Experimentally, unstrained BaTiO3 (Pm-3m) has a band gap of 3.41 eV (thermal gap from high-temperature equilibrium conductivity (above 600 C), conductivity minimum vs PO2). Within DFT (LDA), cubic BTO (Pm-3m) ((001) biaxial strain, ε∥ = +1.6%, ε⊥ = 0) is found to have a calculated band gap of 1.67 eV. Within DFT (LDA), ZnCNi3 (Pm-3m) (+1% biaxial strain in the (001) plane) is found to have a density of states within about 0.2 eV of the Fermi level of 0.805 states/eV per atom, an energy relative to the unstrained cell of 2.957 meV/atom and a mean in-plane stress, positive in tension of 4.583 GPa. In2B2PBi3 (Pmm2) was studied in DFT-PBEsol, where its density equals 7.341 g/cm³, its mean distance to the nearest neighbour equals 2.335 Å, its lattice constant a equals 3.716 Å, its lattice constant b equals 6.918 Å, its lattice constant c equals 8.001 Å and its mean distance from the B site to its first shell of neighbours equals 1.874 Å. Experimentally, Pd3Sn (Pm-3m) has a volume of 15.61 Å³/atom (diffraction). Within DFT (LDA), L12 Pd3Sn (Pm-3m) is found to have a volume of 15.4 Å³ per atom. Within DFT-PBE, Sn2CSiO8 (C2) is found to have a volume of 14.3 Å³ per atom. RuCuAl4 (Cmmm) was studied in DFT-r2SCAN, where its density of states within about 0.2 eV of the Fermi level equals 0.290 states/eV per atom. Within DFT-PBE, La3In (P63/mmc) is found to have a density of states within about 0.2 eV of the Fermi level of 1.297 states/eV per atom. Experimentally, SrSi2 (SrSi2 type, P4332) has a bulk modulus of 50.3 GPa. SrSi2 (strontium disilicide) (P6/mmm) was studied in DFT-PBEsol, where its bulk modulus equals 57 GPa. Within DFT-PBE, Si2CSn (Pmm2) (pressurized to 3 GPa) is found to have a lattice constant a of 3.213 Å, a lattice constant b of 3.924 Å, a lattice constant c of 5.458 Å, a density of 4.509 g/cm³, a mean distance to the nearest neighbour of 2.096 Å and a shortest distance from C to its first shell of neighbours of 1.901 Å. AgFeAlF6 (P42nm) was studied in DFT-r2SCAN, where its net magnetic moment equals 0.45 μB per atom. When unstrained InSe (hexagonal) is measured, the Debye temperature is 190 K. InSe (Pnnm) (on the lattice of InS) was studied in DFT-PBEsol (remark: doubtful), where its shear modulus (Hill average) equals 23.08 GPa, its Young's modulus (Hill average) equals 61.41 GPa, its Poisson's ratio (Hill average) equals 0.330, its longitudinal speed of sound in a polycrystal equals 3.614 km/s, its transverse speed of sound in a polycrystal equals 1.820 km/s and its elastic Debye temperature equals 213.4 K. As measured, LaS (Fm-3m) has a volume of 25.08 Å³/atom (diffraction). Within DFT-PBEsol, rock-salt LaS (Fm-3m) is found to have a volume of 24.4 Å³ per atom. In the lab, Ag2O (Pn-3m) shows a band gap of 1.2 eV (300 K). Within HSEsol, cubic Ag2O (Pn-3m) is found to have a calculated smallest direct gap of 1.190 eV. Within DFT-PBE, GaAl2P3 (Cc) (biaxial ε∥ = +3.6%, (010) plane) is found to have a longest distance from Ga to its first shell of neighbours of 2.459 Å and a strain normal to the (010) plane of -1.739 %. Within DFT (LDA), CsTlF3 (Fm-3m) is found to have a hole mass (harmonic mean over directions) of 0.897 m_e. Within PET-OMat-S (machine-learned potential), V2TaNbO8 (Imm2) (-0.8% [010] uniaxial strain) is found to have an energy relative to the unstrained cell of 0.903 meV/atom and a uniaxial stress, positive in tension of -3.058 GPa.